First-principles data

At the PET-OMAD-S (machine-learned potential) level, a 2D sheet of InS in P6_3/mmc (layer count 1) (remark: doubtful: it includes the strain energy of another functional's geometry) shows an E_f of -0.52 eV per atom.
At the DFT-PBE level, a neutral lead vacancy (V_Pb) (next to 3 C) in Pb3C2Ge in P3m1 (calculated in a cell of 24 atoms) shows a N(E) within ~0.4 eV of EF of 0.389 states/eV per atom.
At the DFT-PBEsol level, PtPdSe4 (010) in P2_1/c (8.7 Å thin film) shows a specific surface energy of 0.40 J/m2.
According to DFT-PBEsol, a sheet of Ge2SSe in Pmc21 (3 layers) (remark: doubtful) has an EA of 3.55 eV.
According to SevenNet-0 (machine-learned potential), SnSiGe2O8 in P-1 has a Voigt–Reuss–Hill shear modulus of 118.2 GPa, a VRH Young's modulus of 299.1 GPa, a maximum phonon frequency at Γ (simulation cell) of 801.7 cm-1, a formation energy referenced to the P21/c phases of SnGeO4 and SiGeO4 of 33.21 meV per atom, a ν (Hill average) of 0.266 and a longitudinal sound speed in the polycrystalline material of 7.967 km/s.
At the DFT-PBEsol level, a neutral Zr-on-Hf antisite in HfZrO4 in I41/a (24-atom cell) shows an average outward displacement of the defect's nearest neighbors of 0.009 Å and a largest displacement magnitude among host-lattice atoms of 0.009 Å.
According to WC, In2AlGaP3As in Amm2 has a harmonic average of the effective mass of holes over crystal directions of 0.164 mₑ.
At the DFT-PBE level, a (001) film of PdAg2 (about 9 Å thick ({110} on the underlying cubic axes), with Cu for the outermost Ag) shows a D(EF) of 0.323 states/eV per atom.
At the MEAM (force field) level, CoNiAl2 in P2_1 shows an average volume per atom of 12.5 Å3/atom.
According to DFT-PBEsol, the (001) surface of MnFe2Co2 in C2/m (8.9 Å film) has a work function of 4.41 eV.
According to DFT-PBE, an iron substitutional on platinum (Fe_Pt) in PtCuAl3 in P3m1 (doped at 1 in 9, biaxially strained by +2% in the (0001) plane) (remark: doubtful) has a substitution energy E_sub of 1.24 eV.
In the lab, bulk AlP (F-43m) shows a smallest direct gap of 3.62 eV. According to DFT (LDA), wurtzite AlP (10-10) in P6_3mc (13.5 Å thin film) has a theoretical minimum direct band gap of 1.884 eV.
In the lab, SnSe (orthorhombic (GeS-type, Pnma)) shows an ionisation energy of 4.92 eV ((100) face, XPS secondary cut-off). At the rev-vdW-DF2 level, a 2D sheet of alpha-SnSe in Pnma (2 layers thick) shows an ionization energy of 4.52 eV.
When BN (R3m) is measured, the optical gap is 6.15 eV (film, 1 layer, 4 K, deep-UV reflectance contrast). At the non-SCC DFTB+LJ (tight binding) level, a sheet of r-BN in R3m (2 layers) shows a theoretical band gap of 3.94 eV.
According to DFT-PBEsol, a (10-10) thin film of MnBi (approximately 11 Å thick, with P on the outermost Bi sites) has a N(E) within ~0.2 eV of EF of 0.508 states/eV per atom, a spin polarisation in the vicinity of the Fermi level of -6.22 % and a highest spin magnetic moment among all atomic sites of 3.552 μB.
According to DFT (LDA), a sheet of Ge2CO2 in I-4m2 (4 layers) has an ionization energy of 7.87 eV.
At the PET-OMat-S (machine-learned potential) level, PdCuGe4 in R-3m shows a c11 of 82.45 GPa, a c12 of 86.05 GPa, a c13 of 67.57 GPa, a c33 of 98.88 GPa, a c44 of 7.90 GPa and a maximum phonon frequency at Γ (simulation cell) of 182.0 cm-1.
At the vdW-DF level, YScInAlN4 in Pm (remark: doubtful: it includes the strain energy of another functional's geometry) shows an E_f of -1.22 eV per atom.
According to MACE-MPA-0 (machine-learned potential), PtCu2 (100) in I4/mmm (6.9 Å thin film) has a specific surface energy of 1.65 J/m2.
At the DFT-r2SCAN level, Heusler LiAg2In in Fm-3m shows a N(E) within ~0.2 eV of EF of 0.275 states/eV per atom and a mean carrier speed at the Fermi energy of 12.79 10⁵ m/s.
At the DFT-PBE level, Ag2CuSn (100) in Pmmn (4.7 Å thin film) shows an average distance from each atom to its closest neighbor of 2.820 Å, a film thickness (nucleus to nucleus) of 2.641 Å and a shortest interatomic distance d_min of 2.812 Å.
At the DFT-PBEsol level, ordered Sn0.5Si0.5O2 in C222_1 (remark: without LO-TO splitting) shows a highest optical phonon frequency at Γ of 1036 cm-1.
At the SevenNet-0+D3(BJ) (machine-learned potential) level, a sheet of Sn3S2Se4 in Cm (1 layer) shows an E_f of -0.37 eV per atom.
At the DFT-PBE level, a zinc substitutional on aluminum (Zn_Al) (site 2 of 2) in defect chalcopyrite CdAl2Te4 (1 out of 10) shows a unit-cell edge length a of 6.266 Å, a lattice parameter c of 11.96 Å, an average nearest-neighbor distance at the 4-coordinate dopant site of 2.679 Å and a change in cell volume per atom of -0.561 %.
At the DFT-PBE level, a neutral In vacancy (11-fold site) in Ni2In3 in P-3m1 (30-atom cell) shows a N(E) within ~0.4 eV of EF of 0.419 states/eV per atom.
At the DFT-r2SCAN level, Cs2SnPbI6 in Pmn2_1 (remark: doubtful: it includes the strain energy of another functional's geometry) shows an E_f of -1.28 eV per atom.
According to DFT (LDA), CdZnMoWO8 in P2 has an E_f of -2.30 eV per atom.
At the DFT-PBE level, YMn6Sn3SiGe2 in P-6m2 shows a calculated density of 7.630 g/cm³, an average distance from each atom to its closest neighbor of 2.622 Å, a unit-cell edge length a of 5.297 Å, a lattice parameter c of 8.491 Å, an average distance between Sn and its 8 nearest neighbours of 2.782 Å and an average distance between Si and its 8 nearest neighbours of 2.752 Å.
According to DFT-PBEsol, a neutral silver vacancy (V_Ag) in Cs2RbAgF6 in Fm-3m (calculated in a cell of 40 atoms) (remark: doubtful: the average over energy may be far from the value at the Fermi level itself, and can even change the other way) has a N(E) within ~0.4 eV of EF of 0.652 states/eV per atom.
At the DFT-PBEsol level, the (11-20) surface of ZrWC2 in P-6m2 (7.7 Å film) shows an average distance from each atom to its closest neighbor of 2.124 Å, a film thickness (nucleus to nucleus) of 6.402 Å and a shortest interatomic distance d_min of 2.021 Å.
According to PBE+D3, CdSnPSb (11-20) in R3m (6.6 Å thin film) has an EA of 4.95 eV.
At the PBE+D3(BJ) level, a 2D sheet of InGaSSe in R3m (2 layers thick) shows a cleavage energy Ecl of 0.32 J/m2.